DFT results

Experiment gives CaMgSiO4 (Pnma) a volume of 12.20 Å³/atom (diffraction). With HSE, we obtain for monticellite (calcium magnesium orthosilicate) [Pnma] a volume per atom of 12 Å^3/atom.

Calculations on CsNaAu2 [I-42d] with r²SCAN yield a volume per atom of 35 Å^3/atom.

Calculations on Tl2GaTa3O10 [P1] with r²SCAN yield a volume per atom of 15 Å^3/atom.

With r²SCAN+U, we obtain for RbV3O6 [P-1] a volume per atom of 15 Å^3/atom.